Calculated properties

* Co2CeSi2 [I4/mmm]: r2SCAN meta-GGA V/N 15.2 Å³ per atom; vs experimental value: volume = 15.34 Å³/atom (diffraction)
* Fe2PoO5 [P4/mmm]: r²SCAN with spin-orbit coupling in second variation μ_orb of the most magnetic atom (r2SCAN) 0.014 μB
* Rb4Si2Se3S3 [Cm]: r²SCAN+rVV10 formation enthalpy -1.22 eV per atom
* PbK4O4 [P-1]: the learned potential PET-MAD, at its own relaxed structure and not DFT's MLFF-relaxed volume 20.85 Å³ per atom, formation energy from geometry optimization with a machine learning interatomic potential alone -1.422 eV per atom, energy above the convex hull after relaxation with a machine-learned potential alone -58 meV/atom